Within PET-OMat-S (machine-learned potential), Ba substituting for Sr in SrCaN4 [C2] (1 in 4) is found to have a substitution energy of 0.28 eV.
Within PBEsol, the (110) surface of AgBSe2 [I-42d] (4.0 Å film) is found to have an ionization energy of 5.90 eV.
A 2D form of AgP2F12 was studied in PBEsol, where its work function equals 9.36 eV.
Zn5Sc6Si [Cmmm, no. 65] was studied in MS-PBEl (remark: doubtful: it includes the strain energy of another functional's geometry), where its formation energy equals -0.44 eV per atom.
SnAu2BaSe3S [P1, no. 1] was studied in PBEsol, where its hole mass (harmonic mean over directions) equals 0.440 m_e and its energy of mixing from BaAu2SnS4 and BaAu2SnSe4 in the I222 structure equals 3.312 meV/atom.
rocksalt ZrC [Fm-3m, no. 225] was studied in optB88-vdW, where its density of states within about 0.4 eV of the Fermi level equals 0.156 states/eV per atom.
Within PBEsol, a neutral P vacancy (site 1 of 4) in GaAl4P4Sb [Cm] (30-atom cell) is found to have a density of states within about 0.4 eV of the Fermi level of 0.132 states/eV per atom.
Zr4C2TeSe [P-6m2, no. 187] was studied in MACE-MPA-0 (machine-learned potential), where its bulk modulus equals 150 GPa.
The (010) face of Al2O3 [P21/c, no. 14] (t_film = 6.0 Å) was studied in HSE06, where its surface energy equals 1.06 J/m². In the lab, Al2O3 (phase not stated) shows a mean surface energy of 0.905 J/m² (face).
Zinc replacing aluminum (site 3 of 3) in Al4AgAu3Sr2 [C222, no. 21] (site fraction 1/12) was studied in PBEsol, where its substitution energy equals 0.36 eV.
A neutral platinum-site vacancy in PtAs [P-3m1, no. 164] (simulation box of 36 atoms) was studied in PBEsol, where its density of states within about 0.4 eV of the Fermi level equals 0.417 states/eV per atom.
Within mTASK, palladium replacing zinc in ilmenite-type ZnGeO3 (site fraction 1/8) is found to have a net spin moment of the cell of 2 μB and a largest spin moment on one atom of 1.408 μB.
Zn5S2SeTe2 [R3m] was studied in Stillinger-Weber (force field) (remark: without LO-TO splitting), where its highest zone-center phonon equals 440 cm⁻¹.
The (100) face of Zn2Ni5As [I4/mmm, no. 139] (t_film = 7.2 Å) was studied in HSE06, where its work function equals 4.61 eV.
Within rev-vdW-DF2, VHf3Te8 [R-3m, no. 166] is found to have a lattice constant a of 7.656 Å, a lattice constant c of 20.85 Å, a density of 7.564 g/cm³, a mean distance to the nearest neighbour of 2.806 Å and a mean spacing of the layers of 6.951 Å.
The (100) face of AlGaBAs3 [Imm2, no. 44] (t_film = 9.4 Å) was studied in HISS, where its calculated smallest direct gap equals 1.522 eV.
Within PBEsol, a thin (110)-oriented layer of RuCrNbTa (~11 Å thick) is found to have a work function of 4.64 eV.
Rhodium replacing selenium (site 1 of 3) in HfSe3 [P21/m, no. 11] (site fraction 1/24) was studied in PET-OMat-S+D3(BJ) (machine-learned potential), where its substitution energy equals 1.43 eV.
A substitutional chlorine impurity in rhombohedral graphite (C) [R-3m, no. 166] (1.56% Cl doping) was studied in HSE06, where its calculated widest gap near the Fermi level equals 0.323 eV and its calculated gap between filled and empty levels equals 0.000 eV. In experiments on undoped C (diamond, Fd-3m), the band gap is 5.4 eV (0 K).
A neutral gallium antisite on the antimony site in Sn2GaAu7Sb2 [I4/mmm, no. 139] (24-atom cell, μi = μi(pure element)) was studied in r²SCAN, where its formation energy equals -0.10 eV.
Within r²SCAN, a sheet of MnTeMoO6 [P21212] (2 layers) (remark: not the ground state) is found to have an ionization energy of 6.38 eV.
Within HSE06, Mg substituting for Ir (site 1 of 2) in TaIr [Pmma] (1 in 12) is found to have a density of states within about 0.4 eV of the Fermi level of 0.618 states/eV per atom.
A neutral F vacancy in CrAlF6 [P-31c] (48-atom cell) was studied in r2SCAN+rVV10, where its net spin moment of the cell equals 19 μB and its largest spin moment on one atom equals 3.170 μB.
Pd13Si2 [P-1] was studied in HSE06, where its density of states within about 0.4 eV of the Fermi level equals 0.454 states/eV per atom.
Within r2SCAN+rVV10, zinc replacing copper in CuHf2As4 [P-4m2, no. 115] (site fraction 1/4) is found to have a density of states within about 0.4 eV of the Fermi level of 0.200 states/eV per atom.
Within PET-OMat-S (machine-learned potential), NaAlSe2 [I-42d] is found to have a bulk modulus of 29 GPa.
BiTlNaRb [R3m, no. 160] was studied in MACE-MPA-0 (machine-learned potential), where its formation energy equals -0.29 eV per atom.
Within PBEsol, FeB-type ZrSi is found to have a volume of 17.3 Å³ per atom. In experiments on ZrSi (Pnma), the volume is 17.41 Å³/atom (diffraction).
Within PBEsol, the (100) face of NbAgSe3 [Cmcm, no. 63] (t_film = 5.2 Å) is found to have a density of states within about 0.2 eV of the Fermi level of 0.487 states/eV per atom.
The (101) face of ordered Ta0.5Nb0.5C [I41/amd, no. 141] (t_film = 8.0 Å) was studied in PET-OMAD-S (machine-learned potential), where its surface energy equals 2.45 J/m².
Ag3Ca3As2P [P-62m, no. 189] was studied in LDA, where its volume equals 19.5 Å³ per atom.
Within r2SCAN+rVV10, chromium replacing aluminum in AlCo2Si2 [P-3m1, no. 164] (site fraction 1/6) is found to have a substitution energy of 1.66 eV.